DFT results

| crystal | space group | case | observed | method | remark | result |
|---|---|---|---|---|---|---|
| orthorhombic Sb2 Sr2 Zn1 | Ibam, No. 72 | - | - | PBEsol | doubtful: it relaxed to a cell whose proportions differ from the given one's by over 8% | near-Fermi-level density of states (DOS, window half-width ≈ 0.4 eV) 0.110 states/eV per atom |
| MgLaSn | P63/mmc | Al substituting for Sn, 1 in 12 | - | SG4 | - | near-Fermi-level density of states (DOS, window half-width ≈ 0.4 eV) 0.414 states/eV per atom |
| rhombohedral Au3 Sb2 | R-3m, No. 166 | Pb replacing Sb (PbSb), 1/14 substitution | - | PBEsol | - | near-Fermi-level density of states (DOS, window half-width ≈ 0.4 eV) 0.428 states/eV per atom |
| PtNi3CuAl3 | P4mm | - | - | PBEsol | - | near-Fermi-level density of states (DOS, window half-width ≈ 0.4 eV) 0.426 states/eV per atom |
| tetragonal Au1 Ru1 Zn2 | P4/mmm, No. 123 | neutral Au-on-Ru antisite defect (AuRu), calculated in a cell of 32 atoms | - | optB88-vdW | - | near-Fermi-level density of states (DOS, window half-width ≈ 0.4 eV) 0.351 states/eV per atom |
| TaIrRhZn | I-4m2 | - | - | r2SCAN | - | near-Fermi-level density of states (DOS, window half-width ≈ 0.4 eV) 0.274 states/eV per atom |
| Mg3TaIr4 | P4/mmm | neutral Mg vacancy (site 1 of 3), 32-atom cell | - | r2SCAN | - | near-Fermi-level density of states (DOS, window half-width ≈ 0.4 eV) 0.322 states/eV per atom |
| VMoSb4 | Cm | Bi substituting for Sb (next to 2 Mo, 3 Sb and 1 V), 1 in 24 | - | r2SCAN+SOC | - | near-Fermi-level density of states (DOS, window half-width ≈ 0.4 eV) 0.492 states/eV per atom |
| γ′-TiCo3 | - | - | - | LDA | - | near-Fermi-level density of states (DOS, window half-width ≈ 0.4 eV) 1.469 states/eV per atom; largest on-site spin moment 0.000 Bohr magnetons |
| hexagonal As2 Hf4 P1 Sb1 | P-6m2, No. 187 | Bi replacing Sb (BiSb), 1/4 substitution | - | optB88-vdW | - | near-Fermi-level density of states (DOS, window half-width ≈ 0.4 eV) 0.302 states/eV per atom |
| tetragonal B2 La2 N3 Ni2 Y1 | I4/mmm, No. 139 | S replacing N (SN) (next to 1 B), 1/15 substitution | - | LDA | - | near-Fermi-level density of states (DOS, window half-width ≈ 0.4 eV) 0.386 states/eV per atom |
| L21 Co2FeSi | - | - | ordered moment 2.6 μB (L2_1 full Heusler, for Fe, 300 K, XMCD at L2) | PBEsol | - | near-Fermi-level density of states (DOS, window half-width ≈ 0.4 eV) 1.183 states/eV per atom; spin polarisation near the Fermi level -68.62 %; largest on-site spin moment 2.652 Bohr magnetons; magnetocrystalline anisotropy per atom (positive favours an easy axis over an easy plane) 0.000 meV per atom; magnetocrystalline anisotropy energy density (positive for an easy axis) 0.000 MJ/m³; mL (most magnetic element) 0.066 Bohr magnetons |
| mitrofanovite Pt3Te4 | R-3m | Ir substituting for Pt (next to 3 Pt and 3 Te), 1 in 12 | - | HSE06 | - | near-Fermi-level density of states (DOS, window half-width ≈ 0.4 eV) 0.278 states/eV per atom |
| orthorhombic titanium aluminide | Pmma, No. 51 | - | - | HSE06 | - | near-Fermi-level density of states (DOS, window half-width ≈ 0.4 eV) 0.702 states/eV per atom |
| Cr5Ge3C | P63/mcm | B substituting for C, 16.7% B | - | r2SCAN | - | near-Fermi-level density of states (DOS, window half-width ≈ 0.4 eV) 0.642 states/eV per atom; spin polarisation near the Fermi level 21.84 % |
| WMoRuNi | Pmmm | neutral W-on-Ni antisite, 32-atom cell | - | r2SCAN | - | near-Fermi-level density of states (DOS, window half-width ≈ 0.4 eV) 0.675 states/eV per atom |
| tetragonal Fe1 Mn6 Pt1 | P4/mmm, No. 123 | - | - | PBEsol | doubtful | near-Fermi-level density of states (DOS, window half-width ≈ 0.4 eV) 1.010 states/eV per atom; spin polarisation near the Fermi level 4.86 %; largest on-site spin moment 2.557 Bohr magnetons |
| TiCoGe2 | P4/nmm | neutral Ti vacancy, 32-atom cell | - | PBEsol | - | near-Fermi-level density of states (DOS, window half-width ≈ 0.4 eV) 0.610 states/eV per atom |
| TiAuAl | I4mm | Pb substituting for Al, 1 in 9 | - | AM05 | - | near-Fermi-level density of states (DOS, window half-width ≈ 0.4 eV) 0.632 states/eV per atom |
| monoclinic As5 Sc6 Se1 | C2/m, No. 12 | - | - | PBEsol | - | near-Fermi-level density of states (DOS, window half-width ≈ 0.4 eV) 0.207 states/eV per atom; Hill shear modulus 60.80 GPa; polycrystalline Young's modulus (Hill) 149.7 GPa; ν_VRH 0.231; polycrystalline P-wave velocity 5.859 km s⁻¹; polycrystalline shear wave velocity 3.466 km s⁻¹ |
| monoclinic As1 P1 Se2 Y4 | P2/m, No. 10 | - | - | HSE12s | - | near-Fermi-level density of states (DOS, window half-width ≈ 0.4 eV) 0.276 states/eV per atom |
| inverse trirutile WV2O6 | - | - | ordered moment 0.9 μB (for V, neutron powder diffraction) | r2SCAN+rVV10 | - | near-Fermi-level density of states (DOS, window half-width ≈ 0.4 eV) 0.375 states/eV per atom; spin polarisation near the Fermi level 99.06 %; largest on-site spin moment 1.550 Bohr magnetons |
| tetragonal Ag1 Ca2 Ge3 Zn4 | P-4m2, No. 115 | - | - | r2SCAN+D3(BJ)-ATM | - | near-Fermi-level density of states (DOS, window half-width ≈ 0.4 eV) 0.242 states/eV per atom |
| orthorhombic C1 N3 V2 W2 | Fmm2, No. 42 | P replacing N (P_{N}) (next to 4 V and 2 W), 1/9 substitution | - | AM05 | - | near-Fermi-level density of states (DOS, window half-width ≈ 0.4 eV) 0.291 states/eV per atom |